We ran r2SCAN meta-GGA on Cs5K4Au (I4/mmm, #139) and found that its shear modulus is 2 GPa and its Young's modulus is 4 GPa.

When Ag3SbO4 (C222_1, #20) is calculated with r2SCAN meta-GGA, the density is 7.62 g/cm³, the energy above competing phases is 5 meV/atom and the cohesive energy is 3.59 eV/atom.

When Ta5GeSi2 (I4/mcm, #140) is calculated with r2SCAN meta-GGA, the bulk modulus is 225 GPa.

We ran r2SCAN+rVV10 on a (110) slab of Ca5Au4 (P2_1/c, #14) and found that its surface energy is 0.85 J/m².

We ran r2SCAN meta-GGA on the (114) surface of Pd4InGe (Pnma) and found that its surface energy is 1.18 J/m².

When zinc-blende aluminum arsenide is calculated with HSE06, on the structure from r2SCAN+rVV10, the electronic permittivity in HSE06 is 8.13. Experimentally, it has an electronic permittivity of 8.16 (sphalerite, extrapolated to high frequency).

We ran r2SCAN+rVV10 on alpha-magnesium bismuthide and found that its energy of formation is -0.31 eV per atom. When it is measured, the formation enthalpy is -0.2628 eV/atom.

When BiCo2O6 (P-31m, #162) is calculated with r2SCAN+DMFT at 600 K, the resistivity's change with a tenth of the assumed scattering rate is 63 %.

When inverse spinel nickel aluminate (Imma, #74) is calculated with r2SCAN meta-GGA, the distance of the first peak above the first inflection is 0.4 eV.

We ran r2SCAN meta-GGA on Ac2ZnO2 (I4/mmm) and found that its bulk modulus is 49 GPa.

We ran r2SCAN+rVV10 on Ba4Ag4Si2Te9 (Pbam, #55) and found that its density is 6.01 g/cm³, its energy above competing phases is -24 meV/atom and its cohesive energy is 3.83 eV/atom.

We ran r2SCAN meta-GGA on Ca10(PO4)6S (P-3, #147) and found that its density is 3.15 g/cm³, its energy above competing phases is -19 meV/atom and its cohesive energy is 5.86 eV/atom.

We ran r2SCAN meta-GGA on Ba2ScUO6 (Fm-3m, #225) and found that its shear modulus is 75 GPa and its Young's modulus is 192 GPa.

We ran DFT (PBEsol) on Nd3CuSi3 (Imm2, #44) and found that its density is 6.32 g/cm³, its energy above competing phases is 24 meV/atom and its states at Fermi level is 0.96 per eV per atom.

When ScTaRu2 (Fm-3m, #225) is calculated with r2SCAN meta-GGA, the strongest Raman line above 50 cm⁻¹ is 222 cm⁻¹ and the highest vibration at Γ, without the longitudinal shift is 276 cm⁻¹.

When Ba3SbBO3 (P6_3/mmc, #194) is calculated with strained cells' levels (r2SCAN, without spin-orbit coupling), the holes' deformation potential is 2.0 eV.

When ordered GeSe0.25S0.75 (P-1, #2) (gap: HSE06, wavelength: 589, thickness: 500) is calculated with r2SCAN+rVV10, the theoretical Kane energy of the transition across the least direct gap is 0.25 eV.

We ran r2SCAN+rVV10 on RbIF4 (I4/mcm, #140) and found that its energy of formation is -2.09 eV per atom.

We ran r2SCAN+rVV10 on RhSnTe (P2_1/c, #14) and found that its shear modulus is 61 GPa and its Young's modulus is 153 GPa.

When Ca2PbSnTe4 (R-3m, #166) is calculated with r2SCAN+rVV10, the volume is 32.8 Å³ per atom.

We ran HSE06 hybrid DFT on SrZn2P2 (P-3m1, #164) and found that its theoretical least direct gap is 1.81 eV. In the lab, it shows a smallest direct gap of 1.89 eV (powder, diffuse reflectance).

We ran HSE06 hybrid DFT on sodalite-type Cd4Al6O12Te and found that its energy of formation is -2.43 eV per atom.

When ordered CdTe0.2S0.8 (I-4, #82) is calculated with r2SCAN+rVV10, the volume is 26.7 Å³ per atom.

We ran r2SCAN meta-GGA on Mg3Ga2Se6 (R3, #146) and found that its lattice thermal conductivity in its best direction at 300 K by the Boltzmann equation in r2SCAN is 4.64 W/(m K).